Calculations on LaTlTe2 in R-3m with MACE-MPA-0 (machine-learned potential) yield a cell volume per atom of 38.9 A^3/atom.
With WC, we obtain for tetragonal ZnPbTe₂ in P4/mmm a DOS near E_F (about ±0.2 eV) of 0.320 states/eV per atom and a Fermi-surface average of v_F of 5.646 10⁵ m/s.
With PET-OMAD-S (machine-learned potential), we obtain for rhombohedral Al₂In₅As₃Sb₄ in R3m a cell volume per atom of 30.2 A^3/atom.
Calculations on orthorhombic GaAlLi₂K₄P₄ in I222 (-0.75% biaxial strain in the (001) plane) with HSE06 yield a calculated lowest direct bandgap of 2.620 eV, a strain energy per atom of 0.613 meV/atom and a mean in-plane stress σ_∥ (positive = tensile) of -0.511 GPa.
With PBEsol, we obtain for Sr4CaZn in P4/mmm a DOS near E_F (about ±0.2 eV) of 1.130 states/eV per atom.
With HSE06, we obtain for rhombohedral TaBiBa₂O₆ a unit-cell parameter a of 6.080 Å, a unit-cell edge length c of 14.70 Å, a D_calc of 8.051 g/cm^3 and a mean nearest-neighbor separation of 2.172 Å.
Calculations on cubic AlPt₂Lu in Fm-3m with r2SCAN (remark: doubtful: the cell is unstable against strain in DFT) yield an elastic stiffness c11 of 173.8 GPa, an elastic stiffness c12 of 151.5 GPa and an elastic stiffness c44 of -19.16 GPa.
Calculations on cubic ZnCd in Pm-3m with HSE06 yield a cell volume per atom of 19.0 A^3/atom.
Calculations on MnMoCo6Ga4 in I4/mmm with SevenNet-0 (machine-learned potential) yield a lowest optical-branch frequency at the BZ center (negative for an imaginary mode) of 54.55 1/cm.
With RPA@r2SCAN, we obtain for orthorhombic LiO₂Cl in Cmcm (remark: doubtful: it includes the strain energy of another functional's geometry) a formation energy from the elements of -0.73 eV atom⁻¹.
With HSE06, we obtain for InGaAs2 in P4/mmm a DOS near E_F (about ±0.4 eV) of 0.459 states/eV per atom.
Calculations on orthorhombic ScHSSe in Cmc2₁ with LDA (remark: doubtful: it includes the strain energy of another functional's geometry) yield a formation energy from the elements of -1.21 eV atom⁻¹.
With HSE06, we obtain for stannite ZnCu₂SiS₄ in I-42m (+1.6% biaxial strain in the (110) plane, other dimensions held) a calculated energy gap of 2.41 eV. As measured, unstrained ZnCu2SiS4 (orthorhombic, wurtzite-derived, Pmn21) has a band gap of 3.25 eV.
Calculations on monoclinic C₂₂H₁₇N in C2 (at 3 GPa) with HSE06+D3 yield a longest H–X distance (X = first-shell neighbor) of 1.081 Å and a volume strain ε_V of -13.90 %.
With SCAN+rVV10, we obtain for monoclinic Ti₃Si₄Ge₂ in C2 (remark: doubtful: it includes the strain energy of another functional's geometry) a formation energy from the elements of -0.50 eV atom⁻¹.
Calculations on trigonal TiCaN₂O₈ in P-3 with LDA+U (remark: doubtful) yield an average electron effective mass of 4.78 m₀.
Calculations on cubic PbCo₂Fe in Fm-3m (on the lattice of FeCo2Ga) with HISS yield a calculated energy gap of 0.00 eV.
With PBEsol, we obtain for Ta4Ru2NiAl9 in P4mm a lowest optical-branch frequency at the BZ center (negative for an imaginary mode) of 59.79 1/cm.
With HSE06+D3(BJ), we obtain for NbMoWReSe8 in Pmm2 (+1.5% biaxial strain in the (010) plane) a cell volume per atom of 19.3 A^3/atom.
Calculations on rhombohedral Ti₂Te₃ in R-3 (+3% biaxial strain in the (10-10) plane, other dimensions held) with PET-OMat-S (machine-learned potential) yield a strain energy per atom of 15.16 meV/atom and a mean in-plane stress σ_∥ (positive = tensile) of 3.063 GPa.
With BEEF-vdW, we obtain for MgZrHg in P4/nmm a DOS near E_F (about ±0.2 eV) of 0.641 states/eV per atom, an isotropic Young's modulus in the Voigt–Reuss–Hill (VRH) scheme of 79.05 GPa, an elastic stiffness c11 of 111.7 GPa, an elastic stiffness c12 of 28.53 GPa, an elastic stiffness c13 of 49.11 GPa and an elastic stiffness c33 of 77.64 GPa.
Calculations on tetragonal Ga₂Cu₂Eu in P4/nmm with MACE-MPA-0 (machine-learned potential) (remark: without LO-TO splitting) yield a highest-frequency Γ mode without LO–TO splitting of 185 1/cm.
Calculations on orthorhombic PdFe₇ in Pmmm with MACE-MPA-0 (machine-learned potential) yield a cell volume per atom of 12.4 A^3/atom.
With HSE06, we obtain for rhombohedral HgCsN₃O₆ in R3 (-3% biaxial strain in the (0001) plane) a cell volume per atom of 15.5 A^3/atom.
With HSE06, we obtain for trigonal TiLiTl₂Cl₆ in P-3m1 (on the lattice of K2LiTiCl6) a total magnetic moment per atom of 0.10 Bohr magnetons per atom.
Calculations on MnTaMoIr in P-43m with r2SCAN (remark: doubtful) yield a bulk modulus B of 215 GPa.
With Stillinger-Weber (force field), we obtain for hexagonal ZnHgTe₂ in P6₃mc a bulk modulus B of 48 GPa.
With revTPSS, we obtain for monoclinic GaTeS in P2₁/c a cell volume per atom of 24.1 A^3/atom.
With PBEsol, we obtain for trigonal Ag₂Mg₂Sr₃P₄ in P-3m1 a lowest optical-branch frequency at the BZ center (negative for an imaginary mode) of 57.29 1/cm.
With BEEF-vdW, we obtain for orthorhombic Cu₄AgPt₃ in Pmm2 (-1% uniaxial strain along [010]) a DOS near E_F (about ±0.2 eV) of 0.469 states/eV per atom.
Calculations on HP2-SiS₂ with PET-OMAD-S (machine-learned potential) yield a cell volume per atom of 22.1 A^3/atom. In the lab, SiS2 (I-42d) shows a volume of 21.34 Å³/atom (diffraction).
Calculations on Ba4Mg4AlGa3 in I4mm (+1.5% uniaxial strain along [110], other dimensions held) with PBEsol yield a strain energy per atom of 0.904 meV/atom and a uniaxial stress (+ tensile, − compressive) of 0.769 GPa.